First-principles data

Formula  Space group  System  Functional  Remark  Result  measured
Ga3AlAsSb3  Pmm2  -  PET-OMat-S (machine-learned potential)  -  formation energy from the elements -0.2 eV per atom  -
Ca5Sb2OTe  P4/mmm  -  r²SCAN  -  formation energy from the elements -1.9 eV per atom  -
Au4AgSn3  Pmm2  under uniaxial strain of -2% in the [001] direction  r²SCAN  without LO-TO splitting  highest phonon wavenumber at q = 0 (without LO–TO splitting) 167 cm⁻¹  -
GeBi4STe6  P-3m1  -  r2SCAN+rVV10  -  hole effective mass mh* harmonically averaged over directions 0.186 m0  -
LiTaRuGe  F-43m  -  PET-OMat-S (machine-learned potential)  -  incompressibility 172 GPa  -
V2Al3  C2/m  -  r²SCAN  -  a 9.145 angstrom; unit-cell parameter b 3.379 angstrom; lattice constant c 6.425 angstrom; theoretical density 4.236 g/cm^3; average nearest-neighbor distance ⟨dNN⟩ 2.600 angstrom; angle β between the conventional lattice vectors a and c 133.8 °  -
Mg2SiO4  I-42d  at p = 1.5 GPa  DD-r2SCANH  -  calculated Eg^dir 9.083 eV  Mg2SiO4 (Pnma) at ambient pressure: optical gap = 8.4 eV (optical absorption and reflectivity)
Au2ZnSiS2Se2  C2  -  GGA-PBEsol  -  polycrystalline shear wave velocity 1.668 km s⁻¹; Debye temperature (elastic) 200.2 K  -
Zr4C2SbS  P-6m2  -  LDA  -  electronic density of states near the Fermi level (within about 0.2 eV) 0.341 states/eV per atom  -
RbFeSe2  C2/c  (010) plane strained biaxially by +0.8%  LDA  -  net spin moment 0.0 μB/atom  -
B2 ScRh  Pm-3m  -  LDA  -  atomic volume 16 A^3/atom  volume = 16.45 Å³/atom (diffraction)
TaAlRu3  Cmcm  -  LDA (VWN)  -  electronic density of states near the Fermi level (within about 0.2 eV) 0.662 states/eV per atom  -